beta-AgVO3 [Cm], (010) surface by r2SCAN+rVV10 => semilocal electron affinity χ = E_vac − E_C 4.98 eV, depth of the valence band maximum below the vacuum level in semilocal DFT 6.65 eV
Ca2Ga2Se2S3(0001) [P-3m1, no. 164] by r2SCAN+rVV10 => semilocal electron affinity χ = E_vac − E_C 4.62 eV, depth of the valence band maximum below the vacuum level in semilocal DFT 5.90 eV
Tl2Pt2O7 [Fd-3m], (110) surface by r2SCAN+rVV10 => semilocal electron affinity χ = E_vac − E_C 4.63 eV, depth of the valence band maximum below the vacuum level in semilocal DFT 5.72 eV
Zn2P2SeS5(001) [P-1, no. 2] by r2SCAN+rVV10 => semilocal electron affinity χ = E_vac − E_C 3.66 eV, depth of the valence band maximum below the vacuum level in semilocal DFT 6.09 eV
AgCuAl2Te4 [I-4], (110) surface by r2SCAN+rVV10 => semilocal electron affinity χ = E_vac − E_C 3.37 eV, depth of the valence band maximum below the vacuum level in semilocal DFT 5.16 eV
Sc6WO12(0001) [R-3, no. 148] by r2SCAN => semilocal electron affinity χ = E_vac − E_C 3.33 eV, depth of the valence band maximum below the vacuum level in semilocal DFT 7.06 eV
2H-SnS2(0001) [P-3m1, no. 164] by r2SCAN+rVV10 => semilocal electron affinity χ = E_vac − E_C 5.23 eV, depth of the valence band maximum below the vacuum level in semilocal DFT 6.97 eV; vs experimental value: SnS2 (P-3m1): electron affinity = 4.16 eV (single crystal, 300 K, slight surface contamination, possible band bending, XPS and IPES), ionisation energy = 6.44 eV (single crystal, 300 K, slight surface contamination, possible band bending, XPS)
HgThV2O8(100) [I-4m2, no. 119] by r2SCAN+rVV10 => semilocal electron affinity χ = E_vac − E_C 4.78 eV, depth of the valence band maximum below the vacuum level in semilocal DFT 7.83 eV
Be2Al3As3I4(010) [C222_1, no. 20] by r2SCAN+rVV10 => semilocal electron affinity χ = E_vac − E_C 3.08 eV, depth of the valence band maximum below the vacuum level in semilocal DFT 5.27 eV
TiSi2O6(110) [C2/c, no. 15] by r2SCAN+rVV10 => semilocal electron affinity χ = E_vac − E_C 4.04 eV, depth of the valence band maximum below the vacuum level in semilocal DFT 7.92 eV
Mg3Ga2S6(11-20) [R3, no. 146] by r2SCAN+rVV10 => semilocal electron affinity χ = E_vac − E_C 3.79 eV, depth of the valence band maximum below the vacuum level in semilocal DFT 6.36 eV
PtP2S6 [C2], (001) surface by r2SCAN+rVV10 => semilocal electron affinity χ = E_vac − E_C 5.12 eV, depth of the valence band maximum below the vacuum level in semilocal DFT 6.33 eV
ZnNiSb2F16(001) [P2_1/c, no. 14] by r2SCAN+rVV10 => semilocal electron affinity χ = E_vac − E_C 9.44 eV, depth of the valence band maximum below the vacuum level in semilocal DFT 11.15 eV
Pb2LaO3I [P21/m], (001) surface by r2SCAN+rVV10 => semilocal electron affinity χ = E_vac − E_C 1.92 eV, depth of the valence band maximum below the vacuum level in semilocal DFT 4.28 eV
Cu2WS4(001) [P-42m, no. 111] by r2SCAN+rVV10 => semilocal electron affinity χ = E_vac − E_C 4.41 eV, depth of the valence band maximum below the vacuum level in semilocal DFT 5.81 eV
Cu3TaTeSe2S(010) [Cm, no. 8] by r2SCAN+rVV10 => semilocal electron affinity χ = E_vac − E_C 3.09 eV, depth of the valence band maximum below the vacuum level in semilocal DFT 4.64 eV
low-temperature monoclinic BiPO4(011) by r2SCAN+rVV10 => semilocal electron affinity χ = E_vac − E_C 3.46 eV, depth of the valence band maximum below the vacuum level in semilocal DFT 7.90 eV
Ga2TeS2(110) [I4_1md, no. 109] by r2SCAN+rVV10 => semilocal electron affinity χ = E_vac − E_C 3.38 eV, depth of the valence band maximum below the vacuum level in semilocal DFT 5.77 eV
LiBiO2 [P4/nmm], (001) surface by r2SCAN+rVV10 => semilocal electron affinity χ = E_vac − E_C 3.06 eV, depth of the valence band maximum below the vacuum level in semilocal DFT 4.31 eV
PbCu2O2 [C2/c], (021) surface by r2SCAN+rVV10 => semilocal electron affinity χ = E_vac − E_C 3.59 eV, depth of the valence band maximum below the vacuum level in semilocal DFT 4.35 eV
ZnCl2(001) [P4_2/nmc, no. 137] by r2SCAN+rVV10 => semilocal electron affinity χ = E_vac − E_C 3.70 eV, depth of the valence band maximum below the vacuum level in semilocal DFT 8.03 eV
Ga2Al2SeS5(010) [Pmc2_1, no. 26] by r2SCAN+rVV10 => semilocal electron affinity χ = E_vac − E_C 3.94 eV, depth of the valence band maximum below the vacuum level in semilocal DFT 6.57 eV
Ge2SeS(001) [Pmc2_1, no. 26] by r2SCAN+rVV10 => semilocal electron affinity χ = E_vac − E_C 3.72 eV, depth of the valence band maximum below the vacuum level in semilocal DFT 4.97 eV; vs experimental value: Ge2SeS (alloy, Pnma): ionisation energy = 5.6 eV (XPS)
ThTe3(001) [P2_1/m, no. 11] by r2SCAN+rVV10 => semilocal electron affinity χ = E_vac − E_C 5.05 eV, depth of the valence band maximum below the vacuum level in semilocal DFT 5.72 eV